DFT results

IrWO4 (I41md); hybrid DFT (HSE06); cell volume per atom: 11.0 Å³/atom
MgB2GeN4 (I-42m), +1.2% uniaxial strain along [100]; HISS; theoretical Eg: 5.19 eV
beta-cristobalite SiO2 (I-42d); RS-DDH; theoretical Eg: 10.21 eV [measured: SiO2 (hexagonal, P3121): band gap 8.9 eV (direct)]
Sc3As2S (Immm); DFT (r2SCAN) (remark: without LO-TO splitting); ω_max(Γ): 277 cm-1
Ru3As7P5 (P1), +3% [010] uniaxial strain; DFT (r2SCAN) (remark: doubtful); static εr: 21.9
LuInN2 (I41/amd); DFT (PBEsol); elastic stiffness constant C33: 319.6 GPa; elastic stiffness constant C44: 124.0 GPa; Poisson's ratio (Voigt–Reuss–Hill average): 0.248; longitudinal wave velocity of the polycrystalline aggregate: 5.644 km s⁻¹; polycrystalline shear wave velocity: 3.268 km s⁻¹; Debye temperature from elastic wave velocities: 459.9 K
Mg6ZnO7 (I4/mmm); rigid-ion Morse (force field); minimum optical phonon frequency ω_min at the Γ point (imaginary modes negative): 100.9 cm-1
CuAl (P42/mmc); DFT (PBEsol); phonon contribution to the basal-plane electrical resistivity at 300 K: 7.970 micro-ohm cm; phonon-limited resistivity along the c axis at 300 K: 5.085 micro-ohm cm; λep: 0.264; mean free path of electrons at 300 K: 16.75 nm [measured: CuAl (C2/m): resistivity 8.7 μΩ cm (295 K)]